First-principles data

NbIr2Co in P4/mmm by PET-OMat-S (machine-learned potential) -> elastic constant C44 199.6 GPa, Poisson's ratio (Hill average) 0.247, longitudinal speed of sound in a polycrystal 5.556 km/s, transverse speed of sound in a polycrystal 3.219 km/s, elastic Debye temperature 438.8 K
Zr4Ti4ZnAg3 in I4mm by SevenNet-l3i5 (machine-learned potential) -> energy of formation -0.1 eV/atom
Cd4SnSiO8 in P3m1 by r2SCAN meta-GGA -> mean electron mass 0.26 m_e
wurtzite InSb by SCAN -> volume 34 Å³/atom; vs expt.: InSb (F-43m): volume 33.98 Å³/atom (diffraction)
LiYCr2O6 in Pmn21 by PBE+U -> volume 10 Å³/atom
WCrIr6 in P4/mmm by MS2 (remark: doubtful: it includes the strain energy of another functional's geometry) -> energy of formation -0.3 eV/atom
Hf2CN4 in P-3m1, +2% (0001) biaxial strain by HSE06 hybrid DFT -> volume 13 Å³/atom
CrPt4CoP in P4/mmm by r²SCAN+rVV10 (remark: doubtful: it includes the strain energy of another functional's geometry) -> energy of formation -0.3 eV/atom
ZnV2O4 in I41/amd by PBEsol+DMFT -> largest lasting moment of a d shell in the paramagnet 1.894 μB, largest instantaneous moment of a d shell 2.132 μB
Nb2PdS4 in C2/m by r2SCAN meta-GGA -> energy of formation -1.0 eV/atom
TaPt3Se8 in C2/m, at 6 GPa by r²SCAN+D3(BJ) -> lattice constant a 21.42 Å, lattice constant b 3.637 Å, lattice constant c 6.334 Å, density 9.839 g/cm³, mean distance to the nearest neighbour 2.506 Å, shortest distance from Se to its first shell of neighbours 2.472 Å
Si2Se3 in P-31m, lattice parameters set to Si2Te3 values by LAK -> density of states within about 0.2 eV of the Fermi level 0.510 states/eV per atom
C3H12AlN in R3m, +1.2% (11-20) biaxial strain by v2-sregTM -> computed smallest direct gap 5.563 eV
Mn2Ge in P63/mmc, -3% uniaxial deformation along [0001] by DFT-LDA (remark: doubtful) -> volume 11 Å³/atom
MnW5 in Cmmm, no spin by r2SCAN meta-GGA -> density of states within about 0.4 eV of the Fermi level 0.757 states/eV per atom
TaRuCo2 in P4/mmm, -1.2% uniaxial strain along [100] by r2SCAN meta-GGA (remark: without LO-TO splitting) -> top optical phonon 246 cm-1
InB3N2As2 in Pmm2 by r²SCAN+D3(BJ) -> mean electron mass 0.10 m_e
ordered ZrTa0.5Nb0.5Ge in Immm, -2.4% (001) biaxial strain by DFT (PBEsol) -> volume 18 Å³/atom
C20H28Cl2O4 in P21/c by HSE06+D3(BJ) -> lowest optical phonon at the zone centre (negative if imaginary) 20.24 cm⁻¹
HfNiSi2 in Cmcm by DFT (PBEsol) -> elastic Debye temperature 418.8 K
ordered Cs2AgAs0.5Sb0.5 in Amm2 by vdW-DF-cx -> mean electron mass 0.28 m_e
Ru3Co2Rh3 in Pmm2 by DFT (PBEsol) -> lattice constant a 2.659 Å, lattice constant b 4.181 Å, lattice constant c 9.134 Å, density 11.94 g/cm³, mean distance to the nearest neighbour 2.578 Å, shortest distance from Ru to its first shell of neighbours 2.555 Å
Rb2TiWN4 in I-4, +2% (001) biaxial strain by HSE06 hybrid DFT -> mean electron mass 0.53 m_e
C4H8N2O2Se in P-1, -1.5% uniaxial deformation along [010] by r²SCAN+rVV10 -> volume 9 Å³/atom